| compound | symmetry | case | method | volume [Å³ per atom] | expt. |
|---|---|---|---|---|---|
| Ti3Cu4 | I4/mmm | - | HISS | 13.8 | volume = 13.86 Å³/atom (diffraction) |
| Ga3P2Sb | I-4m2 | +2.4% biaxial strain in the (001) plane | r2SCAN | 23.5 | - |
| Ge$_{2}$Si$_{5}$C | Amm2 | - | LDA | 17.5 | - |
| ordered W$_{0.5}$Mo$_{0.5}$Se$_{2}$ | Cm | - | optPBE-vdW | 21.7 | - |
| LuOH | R-3m | - | PBE0-1/3 | 11.8 | - |
| SrAg2GaGe | I4mm | - | SevenNet-0 (machine-learned potential) | 22.3 | - |
| SnPbC$_{2}$Si$_{8}$ | P1 | - | HSE06 | 18.2 | - |
| TiW$_{2}$Pt | Ama2 | - | r2SCAN | 15.7 | - |
| Pd$_{5}$Ag$_{3}$ | Cmmm | - | r2SCAN | 15.7 | - |
| Ba$_{6}$S$_{5}$ | C2/m | - | PBEsol | 34.5 | - |
| monoclinic SnBaK₄Se₂Te₂ | Pm, monoclinic | - | mBEEF | 44.9 | - |
| Ag$_{2}$HgGeTeS$_{3}$ | Cm | - | HSE06 | 25.3 | - |